DFT results

Q: What does HSE06@PBE give for the (0 1 0) facet of Cd2HgSTe2 (Imm2) (4.5 Å film)?
A: The electron affinity χ is 3.9 eV.

Task: estimate the PBE+D3(BJ) result for a 2D sheet of 3R-gallium selenide (4 layers).
Answer: calculated band gap 1.1 eV
As measured, GaSe (R3m) has a band gap of 2.3 eV (film, doped, 3 layers, 77 K, Scanning tunnelling spectroscopy).

Q: What does DFT (LDA) give for the (0 1 0) facet of lanthanum copper indium oxide (LaCu2InO4) (C2/m) (9.1 Å film) (remark: doubtful: it includes the strain energy of another functional's geometry)?
A: The surface formation energy is 0.8 J/m2.

Task: estimate the DFT-PBEsol result for the (10-10) facet of zirconium vanadium nitride (ZrV2N3) (P-3m1) (7.8 Å film).
Answer: average DOS within approximately ±0.2 eV of the Fermi level 0.559 states/eV per atom

Task: estimate the CHGNet 0.3.0 (machine-learned potential) result for the (1 0 0) facet of ordered MgSe0.4Te0.6 (C2/m) (4.6 Å film).
Answer: surface formation energy 0.2 J/m2

Task: estimate the PET-MAD-S 1.6 (machine-learned potential) result for MgPbSeTe (R3m).
Answer: bulk modulus K 46 GPa

Q: What does DFT (r2SCAN) give for a neutral La vacancy in Ba2LaNbO6 (C2/m) (40-atom cell, from the pure elements)?
A: The E_f is 12.4 eV.

Task: estimate the HSE06@PBE result for C3Ge2Si (Cm).
Answer: calculated largest energy gap near the Fermi level 0.876 eV and calculated highest occupied to lowest unoccupied eigenvalue gap 0.876 eV

Q: What does PET-OMAD-S (machine-learned potential) give for AsIn4N3 (Pm-3m)?
A: The cell volume per atom is 15 Å³/atom.

Task: estimate the DFT-PBEsol result for neutral antisite Co on the Nb sublattice (CoNb) in L12 Co3Nb (32-atom cell) (remark: doubtful).
Answer: average DOS within approximately ±0.4 eV of the Fermi level 0.951 states/eV per atom, spin polarization near the Fermi level -44.45 % and net spin magnetisation per cell 18.69 Bohr magnetons

Q: What does DFT-PBEsol give for the (0 0 1) facet of MnS (manganese sulfide) (Fm-3m) (7.4 Å film) (remark: not the ground state; doubtful: the reference from which the result counts may be unsound)?
A: The surface formation energy is 0.5 J/m2.

Q: What does DFT-PBEsol give for Ba4S3O (Pm-3m)?
A: The ρ_calc is 4.655 g/cc, the ⟨dNN⟩ is 3.090 angstrom, the a-axis length is 6.179 angstrom, the mean bond length at the O site for 6-fold coordination is 3.090 angstrom and the mean bond length at the S site for 6-fold coordination is 3.090 angstrom.

Q: What does DFT-PBE give for a neutral Na monovacancy (v_Na) in H6Na3O7V (R3) (34-atom cell) (remark: doubtful)?
A: The net spin magnetisation per cell is 0.999 Bohr magnetons.

Task: estimate the DFT-PBEsol result for a neutral Ti monovacancy (VTi) (site 3 of 3) in ordered Hf0.25Ti0.75Si (Pm) (32-atom cell, from the pure elements).
Answer: E_f 3.5 eV

Task: estimate the PET-OMat-S (machine-learned potential) result for a 2D sheet of indium aluminum gallium selenide (In2AlGaSe4).
Answer: maximum zone-centre vibrational frequency of the computational cell 355.0 cm^-1 and ΔE_mix vs. isostructural 2D InGaSe2 and 2D InAlSe2 -3.351 meV/atom

Q: What does DFT (LDA) give for a neutral Si monovacancy (VSi) (site 3 of 5) in cobalt nickel silicide (Co4NiSi10) (C2/m) (45-atom cell, from the pure elements) (remark: doubtful: it includes the strain energy of another functional's geometry)?
A: The E_f is 2.8 eV.

Task: estimate the DFT-PBEsol result for the (1 0 0) facet of As2Ga3Sb (Imm2) (4.1 Å film).
Answer: surface formation energy 0.5 J/m2

Task: estimate the DFT-PBE result for the (10-10) facet of α-nickel(II) sulfide (6.0 Å film).
Answer: ⟨dNN⟩ 2.311 angstrom, height difference between the highest and lowest nuclei in the film 4.751 angstrom and minimum atomic pair distance r_min 2.294 angstrom

Task: estimate the DFT (LDA) result for the (1 0 0) facet of ordered Si1.5Ge0.5C (I-4m2) (4.9 Å film) (remark: doubtful: it includes the strain energy of another functional's geometry).
Answer: surface formation energy 1.8 J/m2

Q: What does rev-vdW-DF2 give for ordered PtS1.4Se0.6 (P3m1)?
A: The a-axis length is 3.641 angstrom and the c lattice constant is 24.65 angstrom.

Task: estimate the DFT-PBE result for a Ti-for-Hf substitution (TiHf) in cubic Laves phase HfW2 (1 in 8).
Answer: substitution energy 0.6 eV

Task: estimate the DFT-PBEsol result for C substituting for As in zinc-blende GaAs (F-43m) (1 in 16).
Answer: a-axis length 5.618 angstrom, average distance from the dopant site to its 4 nearest neighbors 2.043 angstrom and ΔV/V (per-atom volumes) -3.756 %

Task: estimate the r2SCAN+D3(BJ)-ATM result for the (11-20) surface of KO3Br (R3m) (17.8 Å film).
Answer: surface formation energy 0.3 J/m2

Q: What does DFT (r2SCAN) give for the (11-20) facet of BGaSb2 (R3m) (8.0 Å film)?
A: The surface formation energy is 0.5 J/m2.